Computed values

PBEsol run on cubic potassium tantalate, +0.5% biaxial strain in the (110) plane (remark: doubtful) finished: hole mass (harmonic mean over directions) = 1.460 m_e
rVV10 run on C5H6N2O4 in P-1 finished: volume = 9.3 Å³ per atom [experiment: volume 9.88 Å³/atom (293 K, diffraction)]